Calculated properties

NiCu₂Al₄ [Cmmm], cell parameters taken from IrCu₂Al₄
functional: HSE06 hybrid DFT
calculated band gap: 0.00 eV

Sn₉Si₇ [P3m1]
functional: HSEsol
calculated band gap: 0.00 eV

Pb₃CdSe₄ [P4/mmm], +2% biaxial strain parallel to (100), zero out-of-plane strain
functional: HSE06 hybrid DFT
calculated band gap: 0.58 eV

aluminum monoxide (AlO) [P4₁2₁2]
functional: HSE06 hybrid DFT
calculated band gap: 4.12 eV

HfTi₂N₃ [C2/m], +1% biaxial strain parallel to (010), zero out-of-plane strain
functional: DFT (PBEsol)
calculated band gap: 0.00 eV

CdZnTe₂ [Aem2]
functional: HSE06 hybrid DFT
calculated band gap: 1.77 eV

ReFe [Pmma], cell parameters taken from MnFe
functional: HSE12
calculated band gap: 0.00 eV

tin selenide (SnSe) [P2₁/m], -1% uniaxial strain parallel to [100]
functional: HISS+SOC
calculated band gap: 1.01 eV
experiment: unstrained SnSe (orthorhombic Pnma layered): band gap 0.86 eV (300 K, earlier reports)

In₂AsP [P4/mmm]
functional: PBEsol+SOC
calculated band gap: 0.00 eV

Cd₇S₂SeTe₄ [R3m]
functional: r2SCAN meta-GGA
calculated band gap: 0.00 eV

PbH₃F₂NOS [P1̄], pressurized to 0.5 GPa
functional: HSE06+D3
calculated band gap: 5.64 eV

ZrMo2O8 [P-3m1]
functional: DD-RSH-CAM
calculated band gap: 5.90 eV

CoTeBr [P2₁/m]
functional: HSE06 hybrid DFT
calculated band gap: 1.29 eV

Pd₃Pt₂Ni₃ [R3m], cell parameters taken from Fe₃Pt₂Ni₃
functional: DFT (PBEsol)
calculated band gap: 0.00 eV

Ta2O5 [Pbam]
functional: r2SCAN0
calculated band gap: 5.57 eV
experiment: Ta2O5 (phase not stated): band gap 4.2 eV (300 K)

BaNaSeF [P4/nmm]
functional: HSE06 hybrid DFT
calculated band gap: 3.88 eV